DFT results

TASK predicts that CsK3Au2P2 (Pm) (remark: doubtful) has a hole mass (harmonic mean over directions) of 2.526 m_e. HSE06 hybrid DFT predicts that CdZn5STe4Se (Cm) has a volume of 27 Å³/atom. r²SCAN+D3(BJ) predicts that 1T-VSe₂ (No. 164) ((0001)-plane biaxial strain: +0.8%) has a density of states within about 0.2 eV of the Fermi level of 0.536 states/eV per atom, a mean Fermi velocity of 1.787 10⁵ m/s, a spin polarisation near the Fermi level of 83.76 %, a largest spin moment on one atom of 1.316 μB, an energy relative to the unstrained cell of 1.124 meV/atom and a mean in-plane stress, positive in tension of 1.028 GPa. AM05 gives tetragonal SnCo₈ (No. 139) (remark: doubtful: it includes the strain energy of another functional's geometry) a formation energy of 0.0 eV/atom. HSE06+D3 gives rhombohedral AlSe (No. 166) a density of 3.453 g/cm³, a mean distance to the nearest neighbour of 2.444 Å, a lattice constant a of 3.749 Å, a lattice constant c of 25.12 Å and a mean distance from the Al site to its first shell of neighbours of 2.444 Å. r2SCAN meta-GGA predicts that monoclinic ordered Cd₀.₅Hg₀.₅Se₀.₂₅S₀.₅Te₀.₂₅ (No. 6) (+2% uniaxial deformation along [010]) has a lowest optical phonon at the zone centre (negative if imaginary) of 11.94 cm⁻¹. DFT (PBEsol) gives GaAl3P2NAs (Pm) a volume of 18 Å³/atom. r2SCAN meta-GGA predicts that tetragonal Hf₃C₂N (No. 139) has a volume of 12 Å³/atom. r2SCAN meta-GGA predicts that tetragonal Al₂SnFe₃ (No. 123) (remark: doubtful: it relaxed to a cell whose proportions differ from the given one's by over 8%) has a formation energy of 0.1 eV/atom. TASK gives monoclinic TaGdO₄ (No. 13) ((001)-plane biaxial strain: +2%) a net magnetic moment of 1.2 μB/atom. As measured, unstrained TaGdO4 (C2/c) has a saturation moment per atom of 1.147 μB (powder, saturating magnetisation at 2 K and 9 T). HSE06 hybrid DFT predicts that triclinic CaGe₂O₅ (+2% (100) biaxial strain, out-of-plane dimension fixed) (remark: without LO-TO splitting) has a highest zone-center phonon frequency of 846 cm-1. DFT (PBEsol) gives Li2ClBr (P-4m2) (at 2 GPa) a lowest optical phonon at the zone centre (negative if imaginary) of 77.36 cm⁻¹, a mean electronic relative permittivity of 2.795, a long-wavelength refractive index (mean over directions) of 1.672 and a birefringence (extraordinary less ordinary index) of -0.002. LDA+SOC predicts that ScKSe2 (R3m) has a computed smallest direct gap of 1.358 eV. r2SCAN meta-GGA gives chalcopyrite-type SnZnSb₂ (uniaxial [110] strain of -3%, laterally clamped) a mean distance to the nearest neighbour of 2.656 Å, a shortest distance from Sb to its first shell of neighbours of 2.607 Å and a longest distance from Sb to its first shell of neighbours of 2.820 Å. PET-OMat-S (machine-learned potential) predicts that orthorhombic AlB₂N₃ (No. 36) ((001)-plane biaxial strain: +2%) has a volume of 8 Å³/atom. DFT (PBEsol) predicts that Mn3Ge (P63/mmc) (remark: without LO-TO splitting) has a highest zone-center phonon frequency of 312 cm-1. r2SCAN meta-GGA gives Sr2NiCuP2 (Amm2) (remark: doubtful) a density of states within about 0.4 eV of the Fermi level of 0.374 states/eV per atom. PET-MAD-S 1.6 (machine-learned potential) gives tetragonal In₂MgSe₄ (No. 121) ((110)-plane biaxial strain: +0.8%) a volume of 29 Å³/atom. r²SCAN+D3(BJ) predicts that monoclinic V₃S₂Se₃Te (No. 8) has a formation energy of -0.8 eV/atom. r²SCAN+D3(BJ)-ATM predicts that SrCaAlNbO6 (F-43m) has a mean electron effective mass of 0.90 m_e. r²SCAN+rVV10 predicts that BaCrNiAs2 (I-4m2) (remark: doubtful) has a net magnetic moment of 0.4 μB/atom. revTPSS predicts that SrCa5S2Se4 (C2/m) has a computed band gap of 2.2 eV. rVV10 predicts that TiZn5 (P2/m) has a density of states within about 0.4 eV of the Fermi level of 0.465 states/eV per atom. r2SCAN meta-GGA gives tetragonal KSbTe₂ (No. 99) a computed band gap of 0.4 eV.